First-principles data

Compound  Symmetry  System  Theory  Remark  Result  experimental value
Sn3Zn4GeN8  #1  at 15 GPa  hybrid DFT (HSE06)  -  lattice constant a 5.249 Å; lattice constant b 5.606 Å; lattice constant c 6.487 Å; density 6.979 g/cm³; mean distance to the nearest neighbour 1.936 Å; shortest distance from Ge to its first shell of neighbours 1.827 Å  -
In3Cu6Nb2Ta  #65  -  hybrid DFT (HSE06)  -  volume 15.8 Å³/atom  -
Zn2Rb2PAs  #187  -  vdW-DF3-opt1  -  volume 26.5 Å³/atom  -
Cu4FeS4  #121  -  DFT (r2SCAN)  -  density of states within about 0.2 eV of the Fermi level 0.322 states/eV per atom; spin polarisation near the Fermi level 91.22 %; largest spin moment on one atom 3.272 μB  -
Ag2HfMg  #225  -  SCAN+rVV10  -  formation energy -0.14 eV/atom  -
Y2Si3Ge  #20  -  rev-vdW-DF2  -  density of states within about 0.4 eV of the Fermi level 0.391 states/eV per atom  -
TiO  P-62m  -0.8% biaxial strain in the (10-10) plane  MGGAC  -  density of states within about 0.2 eV of the Fermi level 0.086 states/eV per atom  -
Y4Ge2N  I4/mmm  -  optB86b-vdW  -  formation energy -1.12 eV/atom  -
C15 TaV2  Fd-3m  -  DFT (LDA)  -  density of states within about 0.2 eV of the Fermi level 1.408 states/eV per atom  -
Ga2LaBaGe2  #164  -  AM05  doubtful: it includes the strain energy of another functional's geometry  formation energy -0.65 eV/atom  -
PdRhTi4  #123  -  PET-OMat-S (machine-learned potential)  -  formation energy -0.53 eV/atom  -
Bi3SbP4S4  #1  -  PET-MAD-S 1.6+D3(BJ) (machine-learned potential)  -  bulk modulus 18 GPa  -
Zn2Mg3O5  #12  +1.5% (010) biaxial strain, out-of-plane dimension fixed  MACE-MPA-0 (machine-learned potential)  -  lowest optical phonon at the zone centre (negative if imaginary) 121.1 cm⁻¹  -
GaLuTe3  #36  -  PET-OMat-S+D3(BJ) (machine-learned potential)  -  formation energy -0.78 eV/atom  -
SnZn2SiSb2P2  #1  -  DFT (PBEsol)  -  electron effective mass 0.30 m_e  -
SrBa2Cl6  #189  +1.5% shear, axes [1-100] and [0001]  hybrid DFT (HSE06)  -  calculated smallest direct gap 5.611 eV  -
Bi2Ba5OSe  #123  -  MACE-MPA-0 (machine-learned potential)  -  bulk modulus 30 GPa  -
W3V2Ti2  #166  -  DFT (PBEsol)  -  resistivity at 300 K 26.9 μΩ cm  -
Li2NaRbSe2  #99  -  DFT (PBEsol)  -  bulk modulus 23 GPa  -
InCaGeH  #156  -  hybrid DFT (HSE06)  -  calculated band gap 0.86 eV  -
SnScZn2  #123  -  DFT (PBEsol)  -  lowest optical phonon at the zone centre (negative if imaginary) 92.75 cm⁻¹; resistivity from phonons at 300 K (in the basal plane) 10.23 μΩ cm; resistivity from phonons at 300 K (along c) 11.82 μΩ cm; electron-phonon coupling constant λ 0.259; electrons' mean free path at 300 K 14.15 nm  -
Co2Mn  #227  -  PBEsol+SOC  -  density of states within about 0.2 eV of the Fermi level 1.102 states/eV per atom; largest spin moment on one atom 3.461 μB; largest orbital moment on one atom, in size 0.085 μB  -
chalcopyrite SnZnAs2  -  -  GW (G0W0@HSE06)  -  calculated band gap 0.77 eV  band gap 0.7 eV
Pt4RuTa  #216  -  HISS  -  calculated band gap 0.00 eV  -
InZn2Hf3  #123  -  DFT (PBEsol)  -  volume 18.5 Å³/atom  -
Mo3NbS2Se6  #156  -  rVV10  -  density of states within about 0.4 eV of the Fermi level 0.235 states/eV per atom  -
TlCs4Cl5  #79  -  DFT (LDA)  without LO-TO splitting  highest zone-center phonon 144 cm-1  -
NiPdGe  #129  +1.5% uniaxial strain parallel to [110]  rev-vdW-DF2  -  volume 14.0 Å³/atom  -
AlPd3  #127  -  WC  -  calculated band gap 0.00 eV  -
CuHg2GaS4  I-4  -  HLE16  -  hole mass (harmonic mean over directions) 0.477 m_e  -
Ni2RuW  #123  -  hybrid DFT (HSE06)  doubtful  mean Fermi velocity 3.207 10⁵ m/s  -
cubic perovskite FeBaO3  -  -  PET-OMat-S (machine-learned potential)  -  volume 13.1 Å³/atom  FeBaO3 (R3m): volume 13.08 Å³/atom (293 K, diffraction)